spinel MgRh2O4 in Fd-3m / DFT (PBE) / effective mass of electrons: 0.60 m_e
zinc-blende BN, +1% biaxial (111) strain at constant perpendicular cell length / PW91 / effective mass of electrons: 0.39 m_e
In₂AlN₃ in P3̄m1, No. 164, uniaxial [0001] strain of +1.2% / revPBE / effective mass of electrons: 0.17 m_e
GaSb, external pressure of 4 GPa / DFT (LDA) / effective mass of electrons: 0.12 m_e; vs lab value: GaSb (cubic (Td), F-43m) at ambient pressure: electron mass 0.042 m_e (single crystal)
zinc-blende BeTe, uniaxial ε_[111] = +1%, ε⊥ = 0 / DFT (PBEsol) / effective mass of electrons: 0.34 m_e
c-BP, biaxially strained by +1.2% in the (001) plane / GFN1-xTB (tight binding) / effective mass of electrons: 0.54 m_e; vs lab value: unstrained BP (zincblende, F-43m): electron mass 0.67 m_e (300 K)
δ-HAlO₂ in Pmn2₁, No. 31 / r2SCAN+rVV10 / effective mass of electrons: 0.40 m_e
O3-NaRhO2 in R-3m / DFT (PBEsol) (remark: doubtful) / effective mass of electrons: 0.86 m_e
delafossite LaCuO2 in R-3m / PBE+U (remark: doubtful) / effective mass of electrons: 0.77 m_e
K₂PdBr₄ in P4/mmm, No. 123, uniaxial ε_[001] = +3%, ε⊥ = 0 / SCAN / effective mass of electrons: 0.79 m_e
cubic BAs in F4̄3m, No. 216, external pressure of 2.5 GPa / revPBE / effective mass of electrons: 0.29 m_e
ZnO, biaxially strained by +3.6% in the (0001) plane / PBE+D3(BJ) / effective mass of electrons: 0.16 m_e; vs lab value: unstrained ZnO (wurtzite, P63mc): electron mass 0.28 m_e (isotropic)
Ga₂AlN₃ in P3m1, No. 156 / DFT (r2SCAN) / effective mass of electrons: 0.22 m_e
BAlN₂ in Pmc2₁, No. 26 / DFT (PBE) / effective mass of electrons: 0.68 m_e
zinc-blende ZnS / WC / effective mass of electrons: 0.17 m_e; vs lab value: electron mass 0.2 m_e (infrared cyclotron resonance in pulsed fields)
zinc-blende CdS in F4̄3m, No. 216, biaxially strained by +1.2% in the (001) plane / WC / effective mass of electrons: 0.11 m_e; vs lab value: unstrained CdS (P63mc): electron mass 0.2 m_e (0 K)
B2NP in Pmc21 / WC / effective mass of electrons: 0.38 m_e
GeSiC₂ in P4̄m2, No. 115 / DFT (PBE) / effective mass of electrons: 0.31 m_e
PbS in P6₃/mmc, No. 194 / DFT (LDA) / effective mass of electrons: 0.22 m_e; vs lab value: PbS (Fm-3m): electron mass 0.1 m_e
InGaAlP₃ in Imm2, No. 44 / MS2 (remark: doubtful) / effective mass of electrons: 0.37 m_e
Al₃P₂Sb in I4̄m2, No. 119 / GLLB-SC (remark: doubtful) / effective mass of electrons: 0.35 m_e
Sc₂AlN₃ in I4/mmm, No. 139, uniaxial ε_[001] = +4.5%, ε⊥ = 0 / revPBE / effective mass of electrons: 0.23 m_e
KZnSb in P6̄m2, No. 187 / WC / effective mass of electrons: 0.05 m_e
wurtzite BeO / DFT (PBEsol) / effective mass of electrons: 0.59 m_e